Formula  Symmetry  System  Functional  Volume [Å³ per atom]  measured
Rh₄Cr  I4/m, No. 87  -1% (001) biaxial strain  PBEsol  13.0  -
InMgN  P4/nmm, No. 129  -  r2SCAN+rVV10  15.9  -
high tridymite (silicon dioxide)  -  -  r2SCAN  16.9  volume = 15.23 Å³/atom (diffraction)
Ti3TaCd2C2  P3m1  -  PET-MAD-S 1.6 (machine-learned potential)  14.9  -
La4N2O3  C2/m  +2.4% biaxial strain in the (001) plane  SevenNet-l3i5 (machine-learned potential)  19.7  -
AgTaHf  P4/nmm, No. 129  -  PET-OMAD-S (machine-learned potential)  18.4  -
Cd3Pb5O8  Cm  -  MACE-MPA-0 (machine-learned potential)  19.0  -
CuPt-ordered Ga₂PAs  -  at 1 GPa  CHGNet 0.3.0 (machine-learned potential)  21.7  -
In₂BaO₄  R3̄m, No. 166  -  rev-vdW-DF2  17.4  In2BaO4 (P21/c): volume = 14.68 Å³/atom (diffraction)
Cu2TiF6  P-31m  -  rMS-RPBEl  12.6  -
Ni₂Mo₃Nb₃  P4mm, No. 99  -  r2SCAN  15.3  -
alpha-O  C2/m  +1% uniaxial strain along [010]  HSE06+D3  19.0  -
Mg₄BC  P3̄m1, No. 164  P3̄m1 atomic arrangement with 100% mixed pairs  PET-OMat-S (machine-learned potential)  14.9  -
Al₂CoIr  P4/mmm, No. 123  -  PET-OMat-S (machine-learned potential)  12.7  -
In₄NAs₃  Pmm2, No. 25  +1.5% (001) biaxial strain  SevenNet-0 (machine-learned potential)  26.2  -
Ti₂Al₂BaO₈  P3̄, No. 147  -  PBEsol  16.2  -
CClN  I4mm, No. 107  at 3 GPa  BLYP+D3  18.8  CClN (Pmmn) at ambient pressure: volume = 21.63 Å³/atom (diffraction)
MgBa₅  C2/m, No. 12  -  r2SCAN  57.9  -
Pd₂Ni₂Ba₂Sb₃  I4̄m2, No. 119  -  HSE06  24.3  -
ZnZr₄Hf  P4/mmm, No. 123  -  PBEsol  20.7  -
carbon diselenide  P4₂/mnm, No. 136  -  HSE06+D3  35.6  -
ZnBePbSe₃  P3m1, No. 156  -  PBEsol  24.3  -
TiRu₂VN₄  P3m1, No. 156  -  PBEsol  9.4  -
Co₂Fe₃Mn₂  Cm, No. 8  -  MEAM (force field)  11.7  -
InPt₄Sc₅  P4/mmm, No. 123  -  r2SCAN  18.7  -
sulphur  P2₁/c, No. 14  at 4 GPa  r2SCAN+D3(BJ)  20.3  S (P21/c) at ambient pressure: volume = 24.30 Å³/atom (diffraction)
magnesium sulphide  Cmcm, No. 63  -  LDA  18.9  MgS (Fm-3m): volume = 17.61 Å³/atom (diffraction)
Sb₂STe₂  P2/m, No. 10  -  BEEF-vdW  32.4  -
PbZn₂Au  P4/mmm, No. 123  -  r2SCAN  19.8  -
AlGa₄In₃As₈  Pm, No. 6  +1% (010) biaxial strain  OFR2  24.8  -
TiZr2S5Se  Cm  -0.75% biaxial strain in the (001) plane  rev-vdW-DF2  21.5  -
Al₄CuCoTi₂  R3̄m, No. 166  -  vdW-DF-cx  14.1  -